DFT results

Crystal	Symmetry	Case	Method	Remark	Result	experiment
InGa3(BO3)4	C2/c	-	G0W0 with spin-orbit coupling	-	calculated band gap 5.9 eV	-
scandium titanium nitride (Sc2Ti3N6)	C2/m	point defect He_i	r²SCAN	-	change of the cell's net moment with one He atom added 0.00 μB	-
lanthanum cobalt hafnium oxide (La2CoHfO6)	C2/m	-	r2SCAN+U	-	volume 13 Å³/atom	-
hafnium zirconium sulfide (Hf3ZrS8)	R-3m	-	r2SCAN+rVV10	-	formation energy -1.8 eV/atom	-
Au2Zr6N5	R-3m	-	r²SCAN	-	calculated band gap 0.0 eV	-
Y4Sb3O	P4/nmm	(001) surface	GGA-PBEsol	-	work function 4.0 eV	-
CoRu3	P63/mmc	(0001) surface	RPBE	on (0001), next to Ru	barrier to splitting gaseous H2O in RPBE 0.66 eV; barrier to splitting adsorbed H2O in RPBE 0.83 eV; transition-state energy for splitting H2O in RPBE 0.66 eV; energy of H2O's fragments side by side in RPBE -0.43 eV	-
Zr4Ge3Si4P	Amm2	-	r²SCAN	-	bulk modulus 124 GPa	-
intermetallic YNbRu2	Fm-3m	-	r²SCAN	-	density 9.19 g/cm³; energy above competing phases 68 meV/atom; cohesive energy 6.09 eV/atom; states at Fermi level 0.17 per eV per atom	-
Ba15V32Sb2O83(SeO3)15	Pm	-	r²SCAN	-	formation energy -2.3 eV/atom	-
AgCd4InTe2Se4	C2	neutral point defect V_Cd	r2SCAN+rVV10	-	change of the net moment by a vacancy 0.00 μB	-
tantalum silicide (Ta2Si)	I4/mcm	(001)-oriented surface	r²SCAN	-	work function 4.5 eV	-
(114) intermetallic Mg5Ag9 surface	Cm	-	LDA	-	surface energy 1.1 J/m2	-
zinc manganese molybdenum oxide (ZnMnMo4O8)	F-43m	-	r2SCAN+U	-	volume 12 Å³/atom	-
NaZrTi6N8	Fm-3m	-	r²SCAN	-	calculated band gap 0.0 eV	-
(001) Na2PtCuAl4Ge2 surface	I4/mmm	-	r²SCAN	-	surface energy 0.2 J/m2	-
(310) Ag2HgSI2 surface	Cmc21	-	r2SCAN+rVV10	-	surface energy 0.2 J/m2	-
lithium silver tantalum oxide (LiAg3Ta4O12)	R3	-	r²SCAN	-	formation energy -2.4 eV/atom	-
(0001) TlBa6Lu2Ta3O18 surface	P-3	-	r²SCAN	-	surface energy 1.3 J/m2	-
titanium gold oxide (Ti2AuO)	P63/mmc	-	r²SCAN	-	bulk modulus 179 GPa	-
Tl3In3SiS8	Cc	-	HSE	-	calculated band gap 2.8 eV	-
yttrium gallium telluride (Y4GaTe3)	P2/c	(121)-oriented surface	r²SCAN	on (121), with the saddle 0.15 eV below the gas	barrier to splitting gaseous NH3 in r2SCAN 0.00 eV	-
rubidium aluminum titanium oxide (RbAlTiO4)	P-1	-	r2SCAN+rVV10	-	density 4.14 g/cm³; energy above competing phases 26 meV/atom; cohesive energy 6.06 eV/atom	-
barium zinc germanide (Ba4Zn4Ge19)	R3	-	r²SCAN	-	net magnetic moment 0.0 μB/atom	-
tungsten silicide (WSi2)	C2/m	-	r²SCAN	-	formation energy -0.3 eV/atom	WSi2 (I4/mmm): formation enthalpy -91.8 kJ/mol
ZnAlAsSe	R3m	(11-20) surface, sites: 1	RPA, on RPBE's structures	relaxed again to a volume 10% larger than its try's	adsorption energy of CO in the RPA -0.28 eV	-
Hf4As8O27	P1	-	r²SCAN	-	bulk modulus 23 GPa	-
Zn2Be4SeS5	Cm	-	r2SCAN+rVV10	-	net magnetic moment 0.0 μB/atom	-
CNS2F5	P-1	-	r2SCAN+rVV10	-	volume 14 Å³/atom	volume 15.72 Å³/atom (diffraction)
barium beryllium telluride (BaBeTe2)	I-42d	-	HSE	-	calculated least direct gap 1.56 eV; calculated band gap with spin-orbit coupling 1.48 eV	-
AlTaN2	P63/mmc	neutral Al vacancy	r²SCAN	-	change of the net moment by a vacancy 0.00 μB	-
(110) intermetallic Ta2Os5Ga2 surface	Cmcm	-	r²SCAN	-	surface energy 2.6 J/m2	-